First-principles data

rhombohedral Nb2LiNaO6 [R3] was studied in MACE-MPA-0 (machine-learned potential), where its E_form equals -2.60 eV/atom.
rhombohedral Ir2Sr6LiNaO12 [R32] was studied in SCAN (remark: doubtful: it includes the strain energy of another functional's geometry), where its E_form equals -2.35 eV/atom.
WMoP2I2 [Pmc21] was studied in rev-vdW-DF2, where its E_form equals -0.07 eV/atom.
A sheet of Mo3S4Se2 [Cm] (1 layer) was studied in PBE+D3(BJ), where its E_form equals -0.80 eV/atom.
Within PET-OMat-S (machine-learned potential), chalcopyrite copper indium sulfide is found to have an E_form of -0.49 eV/atom. When CuInS2 (I-42d) is measured, the formation enthalpy is -221.7 kJ/mol.
A sheet of NaLiNb2Br12 [Pc] (1 layer) was studied in MACE-MPA-0+D3(BJ) (machine-learned potential), where its E_form equals -1.26 eV/atom.
Within r²SCAN+D3(BJ), a freestanding sheet of monoclinic ReMoNbS6 [Cm] (1 monolayer) is found to have an E_form of -0.99 eV/atom.
orthorhombic NbHfC2 [Pmmn] was studied in PBE, where its E_form equals -0.83 eV/atom.
Within PBE, rhombohedral Zr4LuLa3O14 [R-3m] (remark: doubtful: it includes the strain energy of another functional's geometry) is found to have an E_form of -3.47 eV/atom.
Within PBEsol, ilmenite-type lithium niobate is found to have an E_form of -2.61 eV/atom. Measurements on LiNbO3 (hexagonal, R3c) find a formation enthalpy of -2.8299 eV/atom (298 K).
Within PET-MAD-S 1.6 (machine-learned potential), GaAlInH9 [P3m1] is found to have an E_form of 0.20 eV/atom.
A freestanding sheet of monoclinic MoWS2Se2 [Cm] (1 monolayer) was studied in PET-OMAD-S+D3(BJ) (machine-learned potential), where its E_form equals -0.69 eV/atom.
rhombohedral Cs6OBr4 [R-3c] was studied in r2SCAN, where its E_form equals -1.87 eV/atom.
B20 nickel monosilicide [P213] was studied in PBEsol, where its E_form equals -0.51 eV/atom. In experiments on NiSi (Pnma), the formation enthalpy is -20.5 kcal/mol, or -0.444 eV/atom (298 K, listed as formation energy).
A sheet of ScBiSb2Te6 [Cm] (1 layer) was studied in LDA (remark: doubtful: it includes the strain energy of another functional's geometry), where its E_form equals -0.32 eV/atom.
Within PBEsol+D3, rhombohedral Al7P2As2Sb3 [R3m] (remark: doubtful: it includes the strain energy of another functional's geometry) is found to have an E_form of -0.28 eV/atom.
A freestanding sheet of tetragonal Ge2CO2 [I-4m2] (1 monolayer) was studied in LDA (remark: doubtful: it includes the strain energy of another functional's geometry), where its E_form equals -0.79 eV/atom.
monoclinic GaAlPAs [Cm] was studied in SevenNet-0 (machine-learned potential), where its E_form equals -0.48 eV/atom.
MgCd3Zn4Se8 [P3m1] was studied in PBE, where its E_form equals -0.72 eV/atom.
Within r2SCAN, orthorhombic Cd3Nb2Sb2P2 [Cmm2] is found to have an E_form of 0.03 eV/atom.
tetragonal WSi2 [I4/mmm] was studied in WC (remark: doubtful: it includes the strain energy of another functional's geometry), where its E_form equals -0.40 eV/atom. Experiment gives it a formation enthalpy of -91.8 kJ/mol, or -0.317 eV/atom.
Within PBEsol+D3(BJ), a freestanding sheet of alpha-silver(II) fluoride [Pbca] (1 monolayer) (remark: doubtful: it includes the strain energy of another functional's geometry) is found to have an E_form of -0.87 eV/atom.
Within SevenNet-l3i5+D3(BJ) (machine-learned potential), rhombohedral zinc zirconate [R3c] is found to have an E_form of -2.54 eV/atom.
Within PBE+D3, orthorhombic CdBa2As2 [Cmc21] (remark: doubtful: it includes the strain energy of another functional's geometry) is found to have an E_form of -0.94 eV/atom.